HSE run on ThOCN₂ (space group P2₁/m) finished: computed band gap = 4.34 eV
r²SCAN run on Ti₂HfScN₅ (space group Cm) finished: net magnetic moment μ = 0.00 μ_B/atom
r²SCAN run on Co₃Cs₂S₄ (space group Ibam) finished: net magnetic moment μ = 0.00 μ_B/atom
r2SCAN0 run on Li2SiF6 (space group P-31m) finished: volume = 8.8 Å³ per atom
r2SCAN+rVV10 run on Fe2Se3S (space group P21) finished: volume = 15.1 Å³ per atom
r2SCAN+rVV10 run on Cu₂PbBr₆ (space group P2₁) finished: ρ = 5.30 g/cm3, decomposition energy ΔEd (compound minus competing phases) = 45 meV/atom, E_coh = 2.84 eV atom⁻¹
r²SCAN run on ZnBa₃ON₂ (space group P4/mmm) finished: ρ = 5.60 g/cm3, decomposition energy ΔEd (compound minus competing phases) = 9 meV/atom, E_coh = 4.07 eV atom⁻¹
r²SCAN run on CsCl-type AgLi (space group Pm-3m) finished: formation energy = -0.16 eV atom⁻¹
an optimally tuned hybrid with spin-orbit coupling run on CdYNaO₃ (space group C2/m) finished: computed band gap = 4.40 eV
GGA-PBE run on ZrRuSi (space group P-62m) finished: incompressibility = 192 GPa
PBEsol+U+V run on V₂MnO₅ (space group C2/c), element: Mn finished: mean linear-response U = 7.48 eV, average metal–ligand intersite Hubbard V from linear response = 1.07 eV, d character of the VBM (PBEsol+U+V) = 31 %
r²SCAN run on ZrScGe (space group Pnma) finished: ρ = 5.49 g/cm3, decomposition energy ΔEd (compound minus competing phases) = 132 meV/atom, E_coh = 5.21 eV atom⁻¹, density of states at the Fermi level = 0.64 per eV per atom
r²SCAN run on KRuIrSb2 (space group P4/nmm) finished: volume = 25.5 Å³ per atom
r2SCAN+rVV10 run on PuO2(OH)2·4H2O (space group P1) finished: ρ = 3.46 g/cm3, decomposition energy ΔEd (compound minus competing phases) = 29 meV/atom, E_coh = 4.01 eV atom⁻¹
HSEsol run on WCuKS₄ (space group I-4) finished: computed minimum direct band gap = 2.90 eV, computed Eg^SOC = 2.26 eV, ρ = 4.01 g/cm3, decomposition energy ΔEd (compound minus competing phases) = 38 meV/atom
r²SCAN run on Bi₄Pd₃Ce₃ (space group I-43d) (remark: the magnetic order is undecided) finished: net magnetic moment μ = 0.00 μ_B/atom
GGA-PBE run on Ru2HfSi (space group I4/mmm), no spin finished: ρ = 11.46 g/cm3, E_coh = 6.86 eV atom⁻¹
r²SCAN run on NiSiN₂ (space group I2₁2₁2₁) finished: computed band gap = 0.69 eV
r²SCAN run on SnFe₅ (space group F-43m) finished: formation energy = 0.14 eV atom⁻¹
PBEsol, quasi-harmonic to first order run on NbLi₂KO₄ (space group Ama2) finished: αL (directional mean, 300 K, PBEsol) = 24.8 10⁻⁶/K, PBEsol Grüneisen parameter γ at 300 K = 1.30
GGA-PBE run on CrSnS2Cl (space group Pnma) finished: formation energy = -0.71 eV atom⁻¹
GGA-PBE run on marcasite osmium dinitride finished: volume = 9.2 Å³ per atom
diffusion Monte Carlo on cohesion (with LDA's fixed nodes) run on Be3As2 (space group P42/nmc) finished: atomisation energy per atom calculated with diffusion QMC = 3.29 eV atom⁻¹
optB86b-vdW run on cotunnite-type stannous chloride finished: volume = 25.9 Å³ per atom [expt.: volume 26.49 Å³/atom (diffraction)]